SrHgO2 [R-3m] (-0.75% biaxial strain in the (0001) plane) was studied in MACE-MPA-0 (machine-learned potential), where its volume equals 21.0 Å³/atom. Measurements on unstrained SrHgO2 (P3221) find a volume of 20.14 Å³/atom (diffraction).
Within GGA-PBEsol, intermetallic TaW₇ [Im3̄m, cubic] is found to have a volume of 15.9 Å³/atom.
B2 PdCu (20 GPa) was studied in GGA-PBEsol, where its volume equals 11.9 Å³/atom. Measurements on PdCu (Pm-3m) at ambient pressure find a volume of 13.34 Å³/atom (diffraction).
fluorite-type lanthanum dihydride was studied in WC, where its volume equals 14.6 Å³/atom. In the lab, LaH2 (Fm-3m) shows a volume of 15.00 Å³/atom (diffraction).
Within GGA-PBE, rock-salt strontium selenide (4 GPa) is found to have a volume of 28.9 Å³/atom. In the lab, SrSe (Fm-3m) at ambient pressure shows a volume of 30.23 Å³/atom (diffraction).
Within rev-vdW-DF2, B2 rhodium aluminide (1.5 GPa) is found to have a volume of 13.4 Å³/atom.
Within PET-OMAD-S (machine-learned potential), ruthenium osmium silicide (RuOs₃Si₄) [Im3̄m, cubic] is found to have a volume of 12.6 Å³/atom.
Within GGA-PBEsol, 2H-SiC [P63mc] (-1% biaxial strain in the (10-10) plane) is found to have a volume of 10.2 Å³/atom. Experimentally, unstrained SiC (P63mc) has a volume of 10.34 Å³/atom (diffraction).
Within r²SCAN, gray tin (tin) (uniaxial [110] strain of -2.4%) is found to have a volume of 35.0 Å³/atom. Experimentally, unstrained Sn (Fd-3m) has a volume of 34.19 Å³/atom (diffraction).
indium aluminum antimonide (InAlSb₂) [P4̄m2, tetragonal] was studied in LDA, where its volume equals 31.2 Å³/atom.
Within PBE+D3(BJ), KI [Fm-3m] is found to have a volume of 43.0 Å³/atom. Experimentally, KI (Fm-3m) has a volume of 44.09 Å³/atom (diffraction).
zinc-blende boron nitride was studied in PET-MAD-S 1.6 (machine-learned potential), where its volume equals 5.9 Å³/atom. Experiment gives BN (F-43m) a volume of 5.91 Å³/atom (diffraction).
Within LDA, intermetallic HfAu₂Sn [Fm3̄m, cubic] is found to have a volume of 18.9 Å³/atom.
Within GGA-PBE, dinickel silicide [I4/mmm, tetragonal] is found to have a volume of 12.5 Å³/atom. In experiments on Ni2Si (P63/mmc), the volume is 10.51 Å³/atom (diffraction).
Within GGA-PBE, antifluorite lithium telluride is found to have a volume of 23.1 Å³/atom. Experiment gives it a volume of 22.93 Å³/atom (diffraction).
antifluorite sodium selenide (under biaxial strain of -2% in the (110) plane) was studied in GGA-PBEsol, where its volume equals 25.3 Å³/atom. In experiments on unstrained Na2Se (Fm-3m), the volume is 26.31 Å³/atom (diffraction).